## cubic Li$_{4}$FeF$_{7}$ [F$\bar{4}$3m, cubic]
PBE+U results
formation energy: -3.04 eV/atom

## trigonal Ge$_{2}$VSbTe$_{5}$ [P3m1, trigonal], +1.6% biaxial strain in the (0001) plane
r2SCAN meta-GGA results
calculated band gap: 0.00 eV

## In3GaN4 [P3m1]
GGA-PBE results
volume: 15.0 Å³/atom

## orthorhombic AlB$_{7}$N$_{8}$ [Cmm2, orthorhombic], -3% uniaxial strain along [001], other dimensions held
PBE+D3(BJ) results
hole mass (harmonic mean over directions): 2.671 m_e
energy relative to the unstrained cell: 21.29 meV/atom
uniaxial stress, positive in tension: -24.40 GPa

## Zr10AlIn6Sn [P-31m]
AM05 results
remark: doubtful: it includes the strain energy of another functional's geometry
formation energy: -0.38 eV/atom

## tetragonal Sr$_{2}$TiMnO$_{6}$ [P4/mmm, tetragonal]
r2SCAN meta-GGA results
remark: not the ground state
net magnetic moment: 0.31 μB/atom

## monoclinic TaGaAs [C2, monoclinic]
GGA-PBE results
volume: 16.7 Å³/atom

## trigonal RuCo$_{2}$Si$_{6}$ [P$\bar{3}$m1, trigonal]
r2SCAN meta-GGA results
formation energy: -0.36 eV/atom

## monoclinic Na$_{2}$In$_{2}$S$_{3}$ [C2/m, monoclinic], -0.8% biaxial strain in the (010) plane
GGA-PBE results
energy relative to the unstrained cell: 0.752 meV/atom
mean in-plane stress, positive in tension: -0.504 GPa

## cubic AlCu [Pm$\bar{3}$m, cubic]
EAM (force field) results
volume: 11.5 Å³/atom
lab value: AlCu (C2/m): volume 14.03 Å³/atom (diffraction)

## hexagonal Al$_{3}$Sn [P6$_{3}$/mmc, hexagonal]
GGA-PBE results
density of states within about 0.2 eV of the Fermi level: 0.514 states/eV per atom

## orthorhombic TiTaGeSi$_{3}$ [C222, orthorhombic], -1.5% biaxial strain in the (010) plane
r2SCAN meta-GGA results
lattice constant a: 4.776 Å
lattice constant b: 8.447 Å
lattice constant c: 8.500 Å
density: 7.471 g/cm³
mean distance to the nearest neighbour: 2.500 Å
shortest distance from Ti to its first shell of neighbours: 2.531 Å

## monoclinic HgZn$_{5}$Se$_{6}$ [Pm, monoclinic]
DFT-LDA results
calculated band gap: 0.57 eV

## ordered Sr$_{0.5}$Ca$_{0.5}$CO$_3$ [Pmc2$_1$], under biaxial strain of +1.5% in the (001) plane
r2SCAN+D4 results
calculated smallest direct gap: 5.494 eV

## rhombohedral Ti$_{4}$HfCN$_{4}$ [R3m, rhombohedral]
GFN1-xTB (tight binding) results
volume: 9.5 Å³/atom

## cubic RuNi$_{2}$Ge [Fm$\bar{3}$m, cubic]
GGA-PBE results
density of states within about 0.2 eV of the Fermi level: 1.325 states/eV per atom
mean Fermi velocity: 1.691 10⁵ m/s

## orthorhombic FePtNi$_{6}$ [Pmm2, orthorhombic], +2% biaxial strain in the (010) plane
GGA-PBEsol results
net magnetic moment: 0.85 μB/atom

## L21 Ru$_{2}$FeSn, +1.2% biaxial strain in the (001) plane
DFT-LDA results
net magnetic moment: 0.97 μB/atom
lab value: unstrained Ru2FeSn (Heusler, Fm-3m): saturation moment per atom 0.825 μB (77 K, in a field of 7 kOe)

## tetragonal Sn$_{2}$Pb$_{3}$Ge$_{5}$ [I$\bar{4}$m2, tetragonal]
GGA-PBEsol results
density: 6.686 g/cm³
mean distance to the nearest neighbour: 2.690 Å
lattice constant a: 4.409 Å
lattice constant c: 31.23 Å
mean distance from the Pb site to its 4 nearest neighbours: 2.724 Å

## wurtzite SiGe [P6$_{3}$mc, hexagonal]
DFT-LDA results
bulk modulus: 86 GPa

## VSnTe4 [P3m1], spins ferromagnetic
PBE+D3(BJ) results
volume: 27.7 Å³/atom

## monoclinic YGa$_{2}$AlN$_{4}$ [Pm, monoclinic]
mBJ results
hole mass (harmonic mean over directions): 1.742 m_e

## tetragonal ScZr$_{2}$C$_{3}$ [I4/mmm, tetragonal], +1.5% biaxial strain in the (110) plane
CHGNet 0.3.0 (machine-learned potential) results
energy relative to the unstrained cell: 5.414 meV/atom
mean in-plane stress, positive in tension: 4.231 GPa

## Hf3GeO8 [Pm-3m]
r2SCAN+rVV10 results
calculated band gap: 0.00 eV

## orthorhombic Ru$_{2}$AsS [Pmm2, orthorhombic], at 10 GPa
DFT-LDA results
longest distance from Ru to its first shell of neighbours: 2.884 Å
change in volume: -4.724 %

## orthorhombic BaNiF$_{4}$ [Cmc2$_{1}$, orthorhombic], -1.5% uniaxial strain along [100]
LAK results
remark: doubtful
mean electron effective mass: 1.96 m_e

## TaNbVN3 [P-6]
PET-MAD-S 1.6 (machine-learned potential) results
elastic constant C44: 160.3 GPa
Poisson's ratio (Hill average): 0.249
longitudinal speed of sound in a polycrystal: 7.079 km/s
transverse speed of sound in a polycrystal: 4.091 km/s
elastic Debye temperature: 612.5 K

## trigonal NaLi$_{2}$H$_{3}$ [P$\bar{3}$m1, trigonal], +1% uniaxial strain along [11-20]
HSE06 hybrid DFT results
calculated band gap: 4.80 eV

## tetragonal Bi$_{2}$O$_{2}$Se [I4/mmm, tetragonal], -0.8% biaxial strain in the (001) plane
GGA-PBEsol results
lowest optical phonon at the zone centre (negative if imaginary): 62.48 cm⁻¹

## orthorhombic Ba$_{3}$ZrTi$_{2}$O$_{9}$ [Pmm2, orthorhombic]
SCAN results
calculated smallest direct gap: 2.985 eV

## orthorhombic SnHfSi$_{2}$O$_{8}$ [Pmmm, orthorhombic]
HSE06@PBE results
calculated band gap: 3.64 eV

## tetragonal YHfN$_{2}$ [P4/mmm, tetragonal]
GGA-PBE results
remark: doubtful: it includes the strain energy of another functional's geometry
formation energy: -1.67 eV/atom